{"compound": "HBr phase III", "space_group": "Cmc21", "system": "+2.4% biaxial strain in the (001) plane", "method": "PBEsol+D3(BJ)", "electron effective mass [electron masses]": 0.37}
{"compound": "CoPtRuV", "space_group": "Pmmm", "method": "PET-OMat-S (machine-learned potential)", "bulk modulus [GPa]": 233}
{"compound": "HgPb2STe2", "space_group": "I4/mmm", "method": "SevenNet-0 (machine-learned potential)", "remark": "without LO-TO splitting", "highest zone-center phonon [cm⁻¹]": 250}
{"compound": "Zr2FeIr2CoGa2", "space_group": "P-4m2", "method": "MACE-MPA-0 (machine-learned potential)", "bulk modulus [GPa]": 180}
{"compound": "Nb2PdS6", "space_group": "C2/m", "system": "+2% axial strain in the [010] direction", "method": "r2SCAN+rVV10", "calculated band gap [eV]": 0.00}
{"compound": "AlIrO4", "space_group": "I4_1md", "system": "+1% axial strain in the [110] direction", "method": "r²SCAN", "mean transverse strain [%]": -0.383}
{"compound": "GeSi13", "space_group": "Cm", "method": "HSE06@PBE", "calculated band gap [eV]": 1.11}
{"compound": "FeZn13", "space_group": "C2/m", "system": "(001) biaxial strain, ε = +1.2%", "method": "GGA-PBEsol", "volume [Å³ per atom]": 13.9, "experiment": "unstrained FeZn13 (C2/m): volume 14.66 Å³/atom (293 K, diffraction)"}
{"compound": "LiNbS2", "space_group": "P-6m2", "method": "GGA-PBEsol", "remark": "doubtful", "mean electronic relative permittivity": 11.72, "long-wavelength refractive index (mean over directions)": 3.424}
{"compound": "BiGeK", "space_group": "P6_3mc", "method": "GAM", "volume [Å³ per atom]": 38.1}
{"compound": "C3FN", "space_group": "P2_1/m", "system": "3 GPa", "method": "AM05", "calculated band gap [eV]": 4.14}
{"compound": "Co5Ni3Ag2", "space_group": "Amm2", "method": "SevenNet-l3i5 (machine-learned potential)", "formation energy [eV per atom]": 0.25}